First-principles data

HfO8V3 (#47) | DFT-PBEsol | E_form: -2.7 eV/atom
beta-trisilicon tetranitride(0001) surface (#176), slab thickness = 4.4 Å | DFT-PBE | ionisation energy: 5.9 eV
δ-tungsten mononitride(11-20) surface (#187), slab thickness = 4.3 Å | DFT (LDA) | DOS near EF (about ±0.2 eV): 0.630 states/eV per atom
Ge2HfLi2Sr (#189), neutral Ge-on-Li antisite defect (Ge_{Li}), 36 atoms per supercell, pure elements as reference | SevenNet-0 (machine-learned potential) | formation energy E_f: 0.2 eV
Ba4O12SnTi3 (#160) | MACE-MPA-0 (machine-learned potential) | mixing energy relative to BaTiO3 and BaSnO3 in the R3m structure: 3.287 meV per atom
AlGaP2 (#59) | DFT (LDA) | mean atomic volume: 16 Å³/atom
LuO3Sc (#12) | MACE-MPA-0 (machine-learned potential) | E_form: -3.7 eV/atom
Co2Ru(0001) surface (#164), slab thickness = 12.2 Å | DFT (LDA) (remark: not the ground state) | magnetic moment per atom: 0.9 μB/atom
Nb2CN (P-3m1), (11-20) surface, 10.5 Å film | DFT (LDA) | work function: 4.3 eV
CsF2N2Re (#15) | DFT-PBEsol | mean atomic volume: 19 Å³/atom
Ta2Co (I4/mcm), (101) surface, 7.6 Å film | DFT-PBEsol | DOS near EF (about ±0.2 eV): 1.120 states/eV per atom
MgYRu (Cmcm) | DFT-PBEsol | mean atomic volume: 20 Å³/atom
Al4InSb5 (#8), neutral Al vacancy (V_{Al}) (site 2 of 4), 30 atoms per supercell, pure elements as reference | revPBE (remark: doubtful: it includes the strain energy of another functional's geometry) | formation energy E_f: 2.4 eV
Al2B2PN3 (Fmm2) | PET-OMat-S (machine-learned potential) | E_form: -0.6 eV/atom
trigonal elemental selenium (#152), neutral H interstitial (H_{i}), 27 atoms per supercell, pure elements as reference | r²SCAN+D4 (remark: doubtful: it includes the strain energy of another functional's geometry) | formation energy E_f: 1.1 eV
AsNb2P(100) surface (#44), slab thickness = 8.5 Å | revPBE | DOS near EF (about ±0.2 eV): 0.708 states/eV per atom
AgAl (#166), substitutional Au impurity at the Ag site (Au_{Ag}), substituted fraction x = 1/16 | DFT-PBEsol | substitution energy E_sub: -0.5 eV
Mg2SiGeO6 (R3) | PW91 | calculated bandgap energy: 4.4 eV
CTaTi(11-20) surface (#156), slab thickness = 10.7 Å | DFT-r2SCAN | DOS near EF (about ±0.2 eV): 0.715 states/eV per atom
Ga3AlAs4 (P3m1), (11-20) surface, 10.0 Å film | DFT-r2SCAN | conduction band minimum below the vacuum level: 3.8 eV
C6Si5Ti (#156), substitutional P impurity at the Si site (P_{Si}) (site 1 of 5), 6.67% P-doped | DFT-PBEsol (remark: doubtful: the moment doesn't fit the electron count, so bands are partly filled on this k-mesh) | calculated widest gap in the density of states around EF: 1.024 eV | calculated energy separation between the highest filled and lowest empty states: 0.000 eV
BiSc3Se2Te4, sheet | DFT (LDA) (remark: doubtful) | conduction band minimum below the vacuum level: 5.3 eV
Cu2Te4BrCl, sheet | DFT-PBE | average distance from each atom to its closest neighbor: 2.466 Å | thickness excluding van der Waals radii: 2.933 Å | b: 8.218 Å | avg. distance from Cl to its 2 NNs: 2.321 Å | avg. distance from Br to its 2 NNs: 2.484 Å
Ge7Sb4Sn (#3) | PET-OMAD-S (machine-learned potential) | maximum phonon frequency at Γ (simulation cell): 170.5 cm⁻¹
trilithium antimonide (Li3Sb) (#221), neutral Li-on-Sb antisite defect (Li_{Sb}), 32-site supercell, μ_Li at the Li-rich limit | MACE-MPA-0 (machine-learned potential) | formation energy E_f: -0.9 eV
orthorhombic NiSiTi(100) surface (#62), slab thickness = 12.3 Å | DFT (LDA) | DOS near EF (about ±0.2 eV): 0.610 states/eV per atom
Zn6S4SeTe (P3m1), neutral S interstitial, 36-atom cell | DFT-PBEsol | calculated widest gap in the density of states around EF: 0.738 eV | calculated energy separation between the highest filled and lowest empty states: 0.738 eV
dilithium oxide (Li2O) (#225), (311) facet, slab thickness = 12.6 Å | vdW-DF-cx | calculated bandgap energy: 2.7 eV [measured: bulk Li2O (Fm-3m): band gap 8.0 eV]
LuO7ScSi2 (#5), substitutional Cd impurity at the Sc site (Cd_{Sc}), substituted fraction x = 1/4 | DFT-PBEsol | calculated energy separation between the highest filled and lowest empty states: 0.000 eV
H4LiNa3 (#221) | PBEsol+D3(BJ) (remark: doubtful: the cell and its end members may not have kept one structure) | mixing energy relative to LiH and NaH in the Fm-3m structure: 46.67 meV per atom
TeO2 (P43212), (001) surface, 9.3 Å film | PBE+D3 (remark: doubtful: it includes the strain energy of another functional's geometry) | surface energy per unit area: 0.6 J/m²
rock-salt titanium(III) nitride, neutral N vacancy (V_{N}), 32-site supercell, μ_Ti at the Ti-rich limit | DFT-PBE | formation energy E_f: -0.9 eV